{"formula": "magnesium carbodiimide (MgCN2)", "case": "thin film exposing the (11-20) face, approximately 8 Å thick, with Ba on the outermost Mg sites", "xc": "DFT-LDA", "conduction band minimum below the vacuum level [eV]": 1.08}
{"formula": "SrZnBiH(11-20)", "sg": "P3m1, No. 156", "case": "6.7 Å thick layer", "xc": "optB88-vdW", "conduction band minimum below the vacuum level [eV]": 3.18}
{"formula": "Rb2NaMnF6", "case": "thin film exposing the (100) face, ca. 12 Å thick", "xc": "r²SCAN", "conduction band minimum below the vacuum level [eV]": 4.29}
{"formula": "NiAsO4(110)", "sg": "I41md, No. 109", "case": "13.2 Å thick layer", "xc": "HISS", "conduction band minimum below the vacuum level [eV]": 7.32}
{"formula": "MgY2F8(001)", "sg": "C2/m, No. 12", "case": "4.3 Å thick layer", "xc": "DFT-LDA", "conduction band minimum below the vacuum level [eV]": 2.55}
{"formula": "Fr2TlAlF6(110)", "sg": "Fm-3m, No. 225", "case": "6.4 Å thick layer", "xc": "HISS", "conduction band minimum below the vacuum level [eV]": 1.43}
{"formula": "WMo4S5Se5", "sg": "Cm, No. 8", "case": "2D sheet, 1 layer thick", "xc": "optB88-vdW", "remark": "doubtful", "conduction band minimum below the vacuum level [eV]": 4.23}
{"formula": "CdHg2SeTe2(100)", "sg": "Imm2, No. 44", "case": "6.8 Å thick layer", "xc": "r²SCAN", "conduction band minimum below the vacuum level [eV]": 4.28}
{"formula": "sodium acid fluoride (NaHF2)", "sg": "Pnnm, No. 58", "case": "(001) facet, 6.9 Å thick layer", "xc": "DFT-LDA", "conduction band minimum below the vacuum level [eV]": 2.05}
{"formula": "CdIn4As4Se(11-20)", "sg": "R3m, No. 160", "case": "6.5 Å thick layer", "xc": "SOGGA", "conduction band minimum below the vacuum level [eV]": 4.48}
{"formula": "Cs2S", "sg": "Pnma", "case": "(110) surface, 13.5 Å film", "xc": "HSE03", "conduction band minimum below the vacuum level [eV]": 0.91}
{"formula": "CaMg5Se6(010)", "sg": "C2/m, No. 12", "case": "11.7 Å thick layer", "xc": "HISS+SOC", "conduction band minimum below the vacuum level [eV]": 3.66}
{"formula": "CsOsNO3(010)", "sg": "Pnma, No. 62", "case": "10.9 Å thick layer", "xc": "HSE", "conduction band minimum below the vacuum level [eV]": 3.56}
{"formula": "orthorhombic perovskite zinc metagermanate(100)", "case": "5.1 Å thick layer", "xc": "r²SCAN", "conduction band minimum below the vacuum level [eV]": 4.61}
{"formula": "GeBiSbTe4", "case": "2D sheet", "xc": "r²SCAN", "conduction band minimum below the vacuum level [eV]": 4.19}
{"formula": "Ga2NP(110)", "sg": "Pmc21, No. 26", "case": "15.2 Å thick layer", "xc": "HSE", "conduction band minimum below the vacuum level [eV]": 3.88}
{"formula": "Cs2Cd2OSe2(010)", "sg": "C2/m, No. 12", "case": "4.3 Å thick layer", "xc": "HISS+SOC", "conduction band minimum below the vacuum level [eV]": 1.08}
{"formula": "In2S2Se", "case": "2D sheet", "xc": "r²SCAN", "conduction band minimum below the vacuum level [eV]": 5.82}
{"formula": "Rb2AgNbS4(100)", "sg": "Fddd, No. 70", "case": "5.8 Å thick layer", "xc": "GGA-PBEsol", "conduction band minimum below the vacuum level [eV]": 3.72}
{"formula": "MgCdTe2(110)", "sg": "Pmc21, No. 26", "case": "15.8 Å thick layer", "xc": "BLYP+D3(BJ)", "conduction band minimum below the vacuum level [eV]": 3.41}
{"formula": "antifluorite dilithium sulfide(110)", "case": "8.0 Å thick layer", "xc": "WC", "conduction band minimum below the vacuum level [eV]": 1.72}
{"formula": "Ga5P3Sb2(010)", "sg": "Imm2, No. 44", "case": "10.1 Å thick layer", "xc": "r²SCAN", "conduction band minimum below the vacuum level [eV]": 4.11}
{"formula": "BiSb3Se6(100)", "sg": "P21/m, No. 11", "case": "11.4 Å thick layer", "xc": "r²SCAN", "conduction band minimum below the vacuum level [eV]": 4.42}
{"formula": "Li2TeI6", "sg": "R-3, No. 148", "case": "2D sheet, 2 ML", "xc": "PBEsol+D3(BJ)", "conduction band minimum below the vacuum level [eV]": 4.23}
{"formula": "PbSnSe2(101)", "sg": "P4/nmm, No. 129", "case": "8.0 Å thick layer", "xc": "rVV10", "conduction band minimum below the vacuum level [eV]": 3.75}
{"formula": "hafnium(IV) sulfide (HfS2)", "case": "Zr-for-Hf substitution in a sheet, 1-in-16 replacement", "xc": "r²SCAN", "conduction band minimum below the vacuum level [eV]": 5.07}
{"formula": "BaAlSnH(11-20)", "sg": "P3m1, No. 156", "case": "4.6 Å thick layer", "xc": "DFT-LDA", "conduction band minimum below the vacuum level [eV]": 3.47}
{"formula": "Sr2Ti2Bi2OF2(100)", "sg": "I4/mmm, No. 139", "case": "4.1 Å thick layer", "xc": "r²SCAN", "conduction band minimum below the vacuum level [eV]": 3.18}
{"formula": "Mg2HfO4", "sg": "C2/m", "case": "(110) surface, 12.6 Å film", "xc": "r²SCAN", "conduction band minimum below the vacuum level [eV]": 2.10}
{"formula": "MoTe2", "sg": "P63mc", "case": "sheet, 2 layers", "xc": "HSE", "conduction band minimum below the vacuum level [eV]": 3.74, "lab value": "MoTe2 (P63/mmc): electron affinity 4.14 eV (film, 5.6 nm, UPS valence edge combined with the Tauc gap)"}
{"formula": "InAlCl6", "case": "Se substituting for Cl in a sheet, 1 in 24", "xc": "HSE", "remark": "doubtful", "conduction band minimum below the vacuum level [eV]": 5.70}
{"formula": "BaSrBiAt(11-20)", "sg": "R3m, No. 160", "case": "7.5 Å thick layer", "xc": "rMS-RPBEl", "conduction band minimum below the vacuum level [eV]": 2.39}